First-principles data

* Dy2VO5 (Pnma): a learned potential, harmonic, on a structure that the potential relaxed and DFT didn't MLIP-predicted lowest ω_opt(Γ) (< 0 if imaginary) 73 cm-1, maximum phonon frequency at Γ from a machine-learned interatomic potential (no NAC) 893 cm-1, MLIP-predicted frequency of the softest cell-doubling mode (negative for an unstable mode) 44 cm-1, frequency of the most unstable phonon mode with a machine-learned interatomic potential (negative, or 0 if all modes are stable) 0 cm-1, phonon ω_max (MLIP) 896 cm-1, mean phonon frequency ⟨ω⟩ (MLIP) 349 cm-1
* TiO2 (I4_1/amd, No. 141): a learned potential, harmonic, on a structure that the potential relaxed and DFT didn't MLIP-predicted lowest ω_opt(Γ) (< 0 if imaginary) 117 cm-1, maximum phonon frequency at Γ from a machine-learned interatomic potential (no NAC) 650 cm-1, MLIP-predicted frequency of the softest cell-doubling mode (negative for an unstable mode) 71 cm-1, frequency of the most unstable phonon mode with a machine-learned interatomic potential (negative, or 0 if all modes are stable) 0 cm-1, phonon ω_max (MLIP) 905 cm-1, mean phonon frequency ⟨ω⟩ (MLIP) 398.3 cm-1; vs experimental value: TiO2 (rutile, P42/mnm): highest zone-centre phonon 826 cm⁻¹ (single crystal, B2g mode)
* ZrPbO4 (I4_1/a, No. 88): a learned potential, harmonic, on a structure that the potential relaxed and DFT didn't MLIP-predicted lowest ω_opt(Γ) (< 0 if imaginary) 47 cm-1, maximum phonon frequency at Γ from a machine-learned interatomic potential (no NAC) 691 cm-1, MLIP-predicted frequency of the softest cell-doubling mode (negative for an unstable mode) 15 cm-1, frequency of the most unstable phonon mode with a machine-learned interatomic potential (negative, or 0 if all modes are stable) 0 cm-1, phonon ω_max (MLIP) 723 cm-1, mean phonon frequency ⟨ω⟩ (MLIP) 349 cm-1
* TlAlSe2 (I4/mcm): a learned potential, harmonic, on a structure that the potential relaxed and DFT didn't MLIP-predicted lowest ω_opt(Γ) (< 0 if imaginary) 17 cm-1, maximum phonon frequency at Γ from a machine-learned interatomic potential (no NAC) 414 cm-1, MLIP-predicted frequency of the softest cell-doubling mode (negative for an unstable mode) 11 cm-1, frequency of the most unstable phonon mode with a machine-learned interatomic potential (negative, or 0 if all modes are stable) 0 cm-1, phonon ω_max (MLIP) 420 cm-1, mean phonon frequency ⟨ω⟩ (MLIP) 156 cm-1
* Ga2SiS (I-42d, No. 122): a learned potential, harmonic, on a structure that the potential relaxed and DFT didn't MLIP-predicted lowest ω_opt(Γ) (< 0 if imaginary) 83 cm-1, maximum phonon frequency at Γ from a machine-learned interatomic potential (no NAC) 418 cm-1, MLIP-predicted frequency of the softest cell-doubling mode (negative for an unstable mode) 67 cm-1, frequency of the most unstable phonon mode with a machine-learned interatomic potential (negative, or 0 if all modes are stable) 0 cm-1, phonon ω_max (MLIP) 425 cm-1, mean phonon frequency ⟨ω⟩ (MLIP) 228 cm-1
* ScY2N3 (P-3m1, No. 164): a learned potential, harmonic, on a structure that the potential relaxed and DFT didn't MLIP-predicted lowest ω_opt(Γ) (< 0 if imaginary) 135 cm-1, maximum phonon frequency at Γ from a machine-learned interatomic potential (no NAC) 615 cm-1, MLIP-predicted frequency of the softest cell-doubling mode (negative for an unstable mode) 84 cm-1, frequency of the most unstable phonon mode with a machine-learned interatomic potential (negative, or 0 if all modes are stable) 0 cm-1, phonon ω_max (MLIP) 626 cm-1, mean phonon frequency ⟨ω⟩ (MLIP) 328 cm-1
* Lu3Te4 (Cmmm, No. 65): a learned potential, harmonic, on a structure that the potential relaxed and DFT didn't MLIP-predicted lowest ω_opt(Γ) (< 0 if imaginary) 51 cm-1, maximum phonon frequency at Γ from a machine-learned interatomic potential (no NAC) 164 cm-1, MLIP-predicted frequency of the softest cell-doubling mode (negative for an unstable mode) 34 cm-1, frequency of the most unstable phonon mode with a machine-learned interatomic potential (negative, or 0 if all modes are stable) 0 cm-1, phonon ω_max (MLIP) 167 cm-1, mean phonon frequency ⟨ω⟩ (MLIP) 104 cm-1
* BiBa3O (Pm-3m, No. 221): a learned potential, harmonic, on a structure that the potential relaxed and DFT didn't MLIP-predicted lowest ω_opt(Γ) (< 0 if imaginary) 67 cm-1, maximum phonon frequency at Γ from a machine-learned interatomic potential (no NAC) 223 cm-1, MLIP-predicted frequency of the softest cell-doubling mode (negative for an unstable mode) 20 cm-1, frequency of the most unstable phonon mode with a machine-learned interatomic potential (negative, or 0 if all modes are stable) 0 cm-1, phonon ω_max (MLIP) 288 cm-1, mean phonon frequency ⟨ω⟩ (MLIP) 107 cm-1
* SbSe2 (C2/m): a learned potential, harmonic, on a structure that the potential relaxed and DFT didn't MLIP-predicted lowest ω_opt(Γ) (< 0 if imaginary) 24 cm-1, maximum phonon frequency at Γ from a machine-learned interatomic potential (no NAC) 267 cm-1, MLIP-predicted frequency of the softest cell-doubling mode (negative for an unstable mode) 7 cm-1, phonon ω_max (MLIP) 267 cm-1
* Lu5SbTe5 (C2/m): a learned potential, harmonic, on a structure that the potential relaxed and DFT didn't MLIP-predicted lowest ω_opt(Γ) (< 0 if imaginary) 45 cm-1, maximum phonon frequency at Γ from a machine-learned interatomic potential (no NAC) 172 cm-1, MLIP-predicted frequency of the softest cell-doubling mode (negative for an unstable mode) 28 cm-1, frequency of the most unstable phonon mode with a machine-learned interatomic potential (negative, or 0 if all modes are stable) 0 cm-1, phonon ω_max (MLIP) 172 cm-1, mean phonon frequency ⟨ω⟩ (MLIP) 105 cm-1
* Bi2O5B (Cmc2_1, No. 36): a learned potential, harmonic, on a structure that the potential relaxed and DFT didn't MLIP-predicted lowest ω_opt(Γ) (< 0 if imaginary) -144 cm-1, maximum phonon frequency at Γ from a machine-learned interatomic potential (no NAC) 1235 cm-1, MLIP-predicted frequency of the softest cell-doubling mode (negative for an unstable mode) -102 cm-1, frequency of the most unstable phonon mode with a machine-learned interatomic potential (negative, or 0 if all modes are stable) -144 cm-1, phonon ω_max (MLIP) 1262 cm-1
* Bi5Ir2O12 (C2/m), element: Bi: a learned potential, harmonic, on a structure that the potential relaxed and DFT didn't MLIP-predicted lowest ω_opt(Γ) (< 0 if imaginary) -61 cm-1, maximum phonon frequency at Γ from a machine-learned interatomic potential (no NAC) 619 cm-1, MLIP-predicted frequency of the softest cell-doubling mode (negative for an unstable mode) -77 cm-1, frequency of the most unstable phonon mode with a machine-learned interatomic potential (negative, or 0 if all modes are stable) -77 cm-1, phonon ω_max (MLIP) 619 cm-1
* Mo3FeCs4O12 (Cc, No. 9): a learned potential, harmonic, on a structure that the potential relaxed and DFT didn't MLIP-predicted lowest ω_opt(Γ) (< 0 if imaginary) 22 cm-1, maximum phonon frequency at Γ from a machine-learned interatomic potential (no NAC) 947 cm-1, MLIP-predicted frequency of the softest cell-doubling mode (negative for an unstable mode) 12 cm-1, frequency of the most unstable phonon mode with a machine-learned interatomic potential (negative, or 0 if all modes are stable) 0 cm-1, phonon ω_max (MLIP) 947 cm-1, mean phonon frequency ⟨ω⟩ (MLIP) 307 cm-1
* SrP (P-62m): a learned potential, harmonic, on a structure that the potential relaxed and DFT didn't MLIP-predicted lowest ω_opt(Γ) (< 0 if imaginary) 108 cm-1, maximum phonon frequency at Γ from a machine-learned interatomic potential (no NAC) 425 cm-1, MLIP-predicted frequency of the softest cell-doubling mode (negative for an unstable mode) 68 cm-1, frequency of the most unstable phonon mode with a machine-learned interatomic potential (negative, or 0 if all modes are stable) 0 cm-1, phonon ω_max (MLIP) 428 cm-1, mean phonon frequency ⟨ω⟩ (MLIP) 177 cm-1
* PdBa2 (Pnma, No. 62): a learned potential, harmonic, on a structure that the potential relaxed and DFT didn't MLIP-predicted lowest ω_opt(Γ) (< 0 if imaginary) 25 cm-1, maximum phonon frequency at Γ from a machine-learned interatomic potential (no NAC) 98 cm-1, MLIP-predicted frequency of the softest cell-doubling mode (negative for an unstable mode) 14 cm-1, frequency of the most unstable phonon mode with a machine-learned interatomic potential (negative, or 0 if all modes are stable) 0 cm-1, phonon ω_max (MLIP) 109 cm-1, mean phonon frequency ⟨ω⟩ (MLIP) 64 cm-1
* SnZn3Rh4 (P4/mmm, No. 123): a learned potential, harmonic, on a structure that the potential relaxed and DFT didn't MLIP-predicted lowest ω_opt(Γ) (< 0 if imaginary) 97 cm-1, maximum phonon frequency at Γ from a machine-learned interatomic potential (no NAC) 253 cm-1, MLIP-predicted frequency of the softest cell-doubling mode (negative for an unstable mode) 71 cm-1, frequency of the most unstable phonon mode with a machine-learned interatomic potential (negative, or 0 if all modes are stable) 0 cm-1, phonon ω_max (MLIP) 264 cm-1, mean phonon frequency ⟨ω⟩ (MLIP) 169 cm-1
* Zr2GeN (P6_3/mmc, No. 194), element: Ge: a learned potential, harmonic, on a structure that the potential relaxed and DFT didn't MLIP-predicted lowest ω_opt(Γ) (< 0 if imaginary) 86 cm-1, maximum phonon frequency at Γ from a machine-learned interatomic potential (no NAC) 529 cm-1, MLIP-predicted frequency of the softest cell-doubling mode (negative for an unstable mode) 51 cm-1, frequency of the most unstable phonon mode with a machine-learned interatomic potential (negative, or 0 if all modes are stable) 0 cm-1, phonon ω_max (MLIP) 529 cm-1, mean phonon frequency ⟨ω⟩ (MLIP) 256 cm-1
* RhV7 (Im-3m, No. 229): a learned potential, harmonic, on a structure that the potential relaxed and DFT didn't MLIP-predicted lowest ω_opt(Γ) (< 0 if imaginary) 153 cm-1, maximum phonon frequency at Γ from a machine-learned interatomic potential (no NAC) 296 cm-1, MLIP-predicted frequency of the softest cell-doubling mode (negative for an unstable mode) 104 cm-1, frequency of the most unstable phonon mode with a machine-learned interatomic potential (negative, or 0 if all modes are stable) 0 cm-1, phonon ω_max (MLIP) 310 cm-1, mean phonon frequency ⟨ω⟩ (MLIP) 213 cm-1
* NiSb2O4 (P4_2/mbc, No. 135): a learned potential, harmonic, on a structure that the potential relaxed and DFT didn't MLIP-predicted lowest ω_opt(Γ) (< 0 if imaginary) 48 cm-1, maximum phonon frequency at Γ from a machine-learned interatomic potential (no NAC) 766 cm-1, MLIP-predicted frequency of the softest cell-doubling mode (negative for an unstable mode) 25 cm-1, frequency of the most unstable phonon mode with a machine-learned interatomic potential (negative, or 0 if all modes are stable) 0 cm-1, phonon ω_max (MLIP) 766 cm-1, mean phonon frequency ⟨ω⟩ (MLIP) 332 cm-1
* SiN2H4F2 (C2/m, No. 12): a learned potential, harmonic, on a structure that the potential relaxed and DFT didn't MLIP-predicted lowest ω_opt(Γ) (< 0 if imaginary) 143 cm-1, maximum phonon frequency at Γ from a machine-learned interatomic potential (no NAC) 3554 cm-1, MLIP-predicted frequency of the softest cell-doubling mode (negative for an unstable mode) 22 cm-1, frequency of the most unstable phonon mode with a machine-learned interatomic potential (negative, or 0 if all modes are stable) 0 cm-1, phonon ω_max (MLIP) 3578 cm-1, mean phonon frequency ⟨ω⟩ (MLIP) 1093 cm-1
* spiroffite-type Co2Te3O8: a learned potential, harmonic, on a structure that the potential relaxed and DFT didn't MLIP-predicted lowest ω_opt(Γ) (< 0 if imaginary) 59 cm-1, maximum phonon frequency at Γ from a machine-learned interatomic potential (no NAC) 771 cm-1, MLIP-predicted frequency of the softest cell-doubling mode (negative for an unstable mode) 30 cm-1, frequency of the most unstable phonon mode with a machine-learned interatomic potential (negative, or 0 if all modes are stable) 0 cm-1, phonon ω_max (MLIP) 777 cm-1, mean phonon frequency ⟨ω⟩ (MLIP) 346 cm-1; vs experimental value: highest zone-centre phonon 756 cm⁻¹ (powder, Raman in a diamond anvil cell)
* Nb7LaO19 (P321, No. 150): a learned potential, harmonic, on a structure that the potential relaxed and DFT didn't MLIP-predicted lowest ω_opt(Γ) (< 0 if imaginary) 13 cm-1, maximum phonon frequency at Γ from a machine-learned interatomic potential (no NAC) 1004 cm-1, MLIP-predicted frequency of the softest cell-doubling mode (negative for an unstable mode) -61 cm-1, frequency of the most unstable phonon mode with a machine-learned interatomic potential (negative, or 0 if all modes are stable) -61 cm-1, phonon ω_max (MLIP) 1068 cm-1
* Mn4PbO8 (C2/m, No. 12): a learned potential, harmonic, on a structure that the potential relaxed and DFT didn't MLIP-predicted lowest ω_opt(Γ) (< 0 if imaginary) 21 cm-1, maximum phonon frequency at Γ from a machine-learned interatomic potential (no NAC) 615 cm-1, MLIP-predicted frequency of the softest cell-doubling mode (negative for an unstable mode) 16 cm-1, frequency of the most unstable phonon mode with a machine-learned interatomic potential (negative, or 0 if all modes are stable) 0 cm-1, phonon ω_max (MLIP) 615 cm-1, mean phonon frequency ⟨ω⟩ (MLIP) 350 cm-1
* GaBe2LiTe4 (I-42m, No. 121): a learned potential, harmonic, on a structure that the potential relaxed and DFT didn't MLIP-predicted lowest ω_opt(Γ) (< 0 if imaginary) 74 cm-1, maximum phonon frequency at Γ from a machine-learned interatomic potential (no NAC) 481 cm-1, MLIP-predicted frequency of the softest cell-doubling mode (negative for an unstable mode) 50 cm-1, frequency of the most unstable phonon mode with a machine-learned interatomic potential (negative, or 0 if all modes are stable) 0 cm-1, phonon ω_max (MLIP) 493 cm-1, mean phonon frequency ⟨ω⟩ (MLIP) 231 cm-1